PBE+U predicts that K$_{2}$Ni$_{6}$O$_{7}$ (P4$_{2}$/mnm, No. 136) has a largest on-site spin moment of 1.780 μB.
vdW-DF-cx predicts that CdCl2-type cobalt dichloride (under uniaxial strain of +1.6% in the [11-20] direction, other dimensions fixed) has a largest on-site spin moment of 2.457 μB, a strain energy of 0.668 meV atom⁻¹ and a uniaxial stress σ (positive in tension) of 0.743 GPa. In experiments on unstrained CoCl2 (rhombohedral, R-3m), the ordered moment is 3.1 μB (for Co, neutron diffraction).
PBE gives Co$_{4}$ZrC$_{4}$ (P4$_{2}$/nmc, No. 137) a largest on-site spin moment of 0.000 μB.
r2SCAN gives CdMnTe2 (Pmn21) (remark: not the ground state) a largest on-site spin moment of 4.431 μB.
PBE+U gives NaAg3Fe4F12 (Pm) a largest on-site spin moment of 3.770 μB.
r2SCAN gives NaV$_{2}$TiF$_{11}$ (C2/m, No. 12) a largest on-site spin moment of 1.820 μB.
BLYP predicts that LaTiFe$_{4}$Si$_{4}$ (C2/m, No. 12) (remark: doubtful) has a largest on-site spin moment of 0.015 μB.
PBE+U gives RbNiFeF$_{6}$ (C2/c, No. 15) a largest on-site spin moment of 4.420 μB.
PBE predicts that cubic SrVO3 (Pm-3m) (remark: doubtful) has a largest on-site spin moment of 0.346 μB.
r2SCAN gives sarcopside Fe$_{3}$P$_{2}$O$_{8}$ (P2$_{1}$/c, No. 14) a largest on-site spin moment of 3.660 μB.
PBE+U predicts that Ca2NiIn2O6 (I4/mmm) has a largest on-site spin moment of 1.580 μB.
HSE06 predicts that CdCl2-type nickel dichloride (R-3m, No. 166) (biaxial ε$_{∥}$ = -1%, (0001) plane) has a largest on-site spin moment of 1.629 μB. In the lab, unstrained NiCl2 (CdCl2 type, R-3m) shows an ordered moment of 2.11 μB (for Ni).
PBE+U gives AuBiCr2O6 (R3) a largest on-site spin moment of 2.920 μB.
LDA gives TaMo$_{3}$S$_{5}$Se$_{3}$ (P3m1, No. 156) (biaxial ε$_{∥}$ = +3%, (0001) plane) (remark: doubtful) a largest on-site spin moment of 0.008 μB.
revPBE gives BiNiO$_{3}$ (bismuth nickel oxide) (R3c, No. 161) a largest on-site spin moment of 0.671 μB. Experiment gives BiNiO3 (P-1) an ordered moment of 1.76 μB (for Ni, 5 K, neutron powder diffraction).
PBEsol gives ScRuLa2O6 (P4/mmm) (remark: doubtful) a largest on-site spin moment of 0.223 μB.
HSE06 gives Cr2AlNbSe6 (R3, No. 146) ((0001) biaxial strain, ε∥ = +1.5%, ε⊥ = 0) a largest on-site spin moment of 3.070 μB.
PBE+U predicts that LiMn$_{3}$Ni$_{2}$O$_{8}$ (Imm2, No. 44) has a largest on-site spin moment of 4.430 μB.
PBE+U gives HfNbTi$_{2}$O$_{8}$ (Cmm2, No. 35) ([100], [001] shear strain component = +4.5%) a largest on-site spin moment of 0.000 μB.
WC gives HfTi$_{2}$VO$_{8}$ (P2, No. 3) (biaxial ε$_{∥}$ = +0.8%, (010) plane) a largest on-site spin moment of 0.916 μB.
HSEsol gives spinel ZnCr$_{2}$Se$_{4}$ a largest on-site spin moment of 3.213 μB. When ZnCr2Se4 (Fd-3m) is measured, the ordered moment is 3 μB (for Cr, 4.2 K).
PBE+U gives LiMnRhO$_{4}$ (Imma, No. 74) (uniaxial [100] strain of +1%) a largest on-site spin moment of 3.054 μB.
HSE06 gives Cs$_{2}$AgTiF$_{6}$ (Fm-3m, No. 225) a largest on-site spin moment of 0.929 μB.
PBEsol predicts that tolbachite (cupric chloride) ([100], [010] shear strain component = +3%) has a largest on-site spin moment of 0.479 μB. In experiments on unstrained CuCl2 (monoclinic layered, C2/m), the ordered moment is 0.5 μB (for Cu, 2 K, neutron powder diffraction).
PBE+U predicts that Ba$_{4}$EuTi$_{2}$N$_{6}$ (P-1, No. 2) has a largest on-site spin moment of 6.700 μB.
RPBE gives Tl$_{2}$MnGeTe$_{4}$ (I-42m, No. 121) (biaxial ε$_{∥}$ = -2.4%, (001) plane) a largest on-site spin moment of 4.421 μB.
PBEsol+U gives CrTaO4 (Cmmm) a largest on-site spin moment of 2.710 μB.
PBEsol predicts that TiNiAl2 (Fm-3m) (at 4.5 GPa) (remark: doubtful) has a largest on-site spin moment of 0.120 μB.
HSE06 gives GdLuO$_{3}$ (P3m1, No. 156) a largest on-site spin moment of 6.844 μB.
r2SCAN predicts that YCr$_{2}$SbO$_{6}$ (C2/c, No. 15) has a largest on-site spin moment of 3.690 μB.
LDA+U predicts that Li$_{3}$CuF$_{6}$ (Pna2$_{1}$, No. 33) has a largest on-site spin moment of 1.138 μB.
PBE+U predicts that Li$_{2}$EuGaF$_{7}$ (Imma, No. 74) has a largest on-site spin moment of 6.740 μB.